{"compound": "LiTlBr2Cl2", "space_group": "Cm, monoclinic", "system": "superlattice period 1 + 1", "method": "r2SCAN+D3(BJ)", "volume [Å³/atom]": 26.0}
{"compound": "ordered ZnS0.5Se0.5", "space_group": "I-42d, tetragonal", "method": "PBEsol", "volume [Å³/atom]": 20.7}
{"compound": "CdI2-type GeI2", "space_group": "P-3m1, trigonal", "expt.": "GeI2 (P-6m2): volume = 32.94 Å³/atom (diffraction)", "method": "rev-vdW-DF2", "volume [Å³/atom]": 35.9}
{"compound": "ordered Zr0.5Ti0.5Al3", "space_group": "I4mm, tetragonal", "system": "superlattice period 1 + 1", "method": "r2SCAN+rVV10", "volume [Å³/atom]": 16.3}
{"compound": "ordered YCd0.5Zn0.5", "space_group": "Pmma, orthorhombic", "method": "MACE-MPA-0 (machine-learned potential)", "volume [Å³/atom]": 24.7}
{"compound": "TiPdAu", "space_group": "Cmme", "system": "2 + 2 superlattice", "method": "optPBE-vdW", "volume [Å³/atom]": 16.5}
{"compound": "ordered Hf0.5Zr0.5Ni2Si2", "space_group": "Cmme, orthorhombic", "system": "superlattice period 2 + 2", "method": "r²SCAN", "volume [Å³/atom]": 13.4}
{"compound": "PdAu", "space_group": "R-3m, rhombohedral", "system": "superlattice period 4 + 4", "method": "PBEsol", "volume [Å³/atom]": 16.1}
{"compound": "Rb2CuAuC4", "space_group": "P4/mmm, tetragonal", "system": "superlattice period 2 + 2", "method": "PBEsol", "volume [Å³/atom]": 25.1}
{"compound": "hcp Ni", "space_group": "P6_3/mmc, hexagonal", "expt.": "Ni (Fm-3m): volume = 10.94 Å³/atom (293 K, diffraction)", "method": "LDA", "volume [Å³/atom]": 10.1}
{"compound": "Fe3Si", "space_group": "Pm-3n, cubic", "expt.": "Fe3Si (Fm-3m): volume = 11.24 Å³/atom (diffraction)", "method": "PBEsol", "volume [Å³/atom]": 10.9}
{"compound": "Al2Ga2N2PAs", "space_group": "Amm2, orthorhombic", "system": "superlattice period 1 + 1", "method": "r²SCAN", "volume [Å³/atom]": 15.6}